Ti4CuAl5 in P-6m2
functional: DFT-HSE06
formation enthalpy: -0.26 eV atom⁻¹

PbTlTeI in R3m
functional: PET-OMAD-S (machine-learned potential)
shear modulus (VRH average): 9.92 GPa
Young's modulus (Voigt–Reuss–Hill average): 26.52 GPa
C11: 36.72 GPa
C12: 21.25 GPa
C13: 21.73 GPa
C33: 40.88 GPa

NiRh₂ScB in P4/mmm, -1.5% biaxial strain in the (110) plane
functional: DFT-HSE06
calculated band gap: 0.00 eV

FeMnGdSi₂ in I4̄m2
functional: DFT-r2SCAN
remark: doubtful
magnetization M: 1.88 μ_B/atom

SnAgCuBaS₃Se in P1
functional: DFT-PBEsol
reciprocal of the direction-averaged inverse hole effective mass: 0.777 mₑ
max. Γ phonon freq. (computed cell): 355.0 cm⁻¹

InTi₃ in P4/mmm
functional: optB88-vdW
average DOS within approximately ±0.2 eV of the Fermi level: 1.760 states/eV per atom
average vF: 1.869 10⁵ m/s

YCo2Ni2Sn in Cmmm
functional: SCAN+rVV10
calculated band gap: 0.00 eV

infinite-layer CuSrO₂, +0.75% uniaxial strain along [100]
functional: mBEEF
average DOS within approximately ±0.2 eV of the Fermi level: 0.179 states/eV per atom
average vF: 6.786 10⁵ m/s
total energy per atom referenced to zero strain: 0.256 meV/atom
uniaxial normal stress (compression negative): 1.458 GPa

A15 Ti3Ir in Pm-3n
functional: BEEF-vdW
volume: 15.8 Å3/atom
expt.: volume = 15.71 Å³/atom (diffraction)

MgBaO₂ in P4/nmm
functional: GW (G0W0@r2SCAN)
calculated band gap: 4.50 eV

TaSr₃N₃ in Cmcm
functional: DFT-r2SCAN
volume: 20.1 Å3/atom

Fe₆SiGe₂ in P6̄2m
functional: DFT-PBEsol
a-axis lattice constant: 6.445 Å
lattice constant c: 2.930 Å
ρ_calc: 8.008 g/cm³
⟨dNN⟩: 2.357 Å

nickel phosphorus triselenide in C2/m, +3.6% biaxial strain in the (001) plane
functional: rVV10
remark: not the ground state
magnetization M: 0.33 μ_B/atom

ZnMgCd₄Se₅Te in Cm, -3% biaxial strain in the (001) plane
functional: r2SCAN+SOC
volume: 27.6 Å3/atom

Cu₃Rh₂ in R3̄m
functional: AM05+SOC
average DOS within approximately ±0.2 eV of the Fermi level: 1.247 states/eV per atom
maximum local spin moment: 0.676 μ_B
maximum on-site orbital magnetic moment (absolute value): 0.094 μ_B

TiSiC₂ in P6₃mc
functional: MACE-MPA-0 (machine-learned potential)
formation enthalpy: -0.12 eV atom⁻¹

Sr2MgIn3 in Cm
functional: MACE-MPA-0 (machine-learned potential)
volume: 30.3 Å3/atom

PtSeSO₈ in Cm, +1.6% biaxial strain in the (010) plane
functional: PET-OMat-S+D3(BJ) (machine-learned potential)
volume: 14.1 Å3/atom

GaAl₃In₂P₆ in P1
functional: r2SCAN+D3(BJ)-ATM
reciprocal of the direction-averaged inverse hole effective mass: 0.294 mₑ

PbPd₂Mn in Fm3̄m, +1.2% biaxial strain in the (001) plane
functional: PET-OMat-S (machine-learned potential)
lowest zone-center optical phonon frequency (negative if imaginary): 85.76 cm⁻¹

ZnAt₂ in C2/c
functional: rVV10
remark: doubtful: it relaxed to a cell whose proportions differ from the given one's by over 8%
volume: 40.1 Å3/atom

WTiTa in Imma
functional: DFT-PBEsol
isotropic aggregate VP: 4.673 km s⁻¹
polycrystalline shear wave velocity: 2.206 km s⁻¹
Debye temperature derived from elastic moduli: 289.4 K

BeSr₃N₂O in P4/mmm
functional: TASK
electron effective mass m*: 0.61 mₑ

ordered Mg₀.₇₅Zn₀.₂₅O in P6̄m2, +1.5% biaxial strain in the (0001) plane, other dimensions held
functional: DFT-HSE06
calculated band gap: 3.86 eV